GdBi$_{3}$ [P6$_{3}$/mmc]; r2SCAN; formation enthalpy: -0.38 eV/atom
InAsS$_{3}$ [Cmc2$_{1}$], K$_\text{i}$; r2SCAN+rVV10, against HSE06's band edges; E$_{C}$ − E$_{D}$: 0.29 eV; E$_{A}$ − E$_{V}$: 1.21 eV; depth of the defect's deepest level from the nearer band edge: 0.29 eV
spinel ZnGa$_{2}$O$_{4}$ [Fd$\bar{3}$m]; an optimally tuned hybrid (PBE-based); tuned short-range Hartree–Fock exchange fraction: 25.8 %; Wannier spread Ω of the orbital used for tuning: 1.21 Å²
Y$_{3}$GaO$_{6}$ [Cmc2$_{1}$]; HSE06; theoretical E$_{g}$ (direct): 5.54 eV; vs experimental value: band gap = 5.49 eV (powder, UV-visible absorption)
Mn$_{3}$GeC [Pm$\bar{3}$m]; r2SCAN; highest magnetic moment on any atom: 3.00 μB; J$_{s}$: 0.00 T; absolute value of the spin polarization at E$_{F}$: 0.00 %; magnetic energy difference ΔE = E$_{other}$ − E$_{FM}$ (lowest-energy other order): -57 meV per magnetic atom
Nb$_{2}$Cr$_{2}$C$_{3}$(0001) [R$\bar{3}$m]; r2SCAN+rVV10; WF: 4.21 eV
RaSr$_{11}$V$_{24}$O$_{72}$ [Pm]; r2SCAN; D$_{calc}$: 4.34 g/cm³; E$_{compound}$ − E$_{competing}$ phases: 6 meV atom⁻¹; atomisation energy per atom: 5.94 eV/atom
Mn$_{2}$Ga$_{2}$Si [P$\bar{3}$m1]; r2SCAN (remark: the magnetic order is undecided); net magnetization: 0.95 μ_B/atom
hexagonal GdInO$_{3}$; r2SCAN+rVV10 (remark: the magnetic order is undecided); highest magnetic moment on any atom: 6.87 μB; J$_{s}$: 0.38 T; magnetic energy difference ΔE = E$_{other}$ − E$_{FM}$ (lowest-energy other order): -3 meV per magnetic atom
ZnIn2Se4 [I-4]; HSE06; theoretical band-gap energy: 1.94 eV; vs experimental value: band gap = 1.82 eV (defect chalcopyrite, photoelectric)
BaSn$_{2}$O$_{3}$ [C2/c]; HSE06+D3; average volume per atom: 19.9 Å^3/atom
Cu$_{2}$HgSnSe$_{2}$S$_{2}$ [C2]; HSE06+D3; theoretical E$_{g}$ (direct): 0.66 eV; theoretical band gap with SOC: 0.64 eV; D$_{calc}$: 6.27 g/cm³; E$_{compound}$ − E$_{competing}$ phases: 3 meV atom⁻¹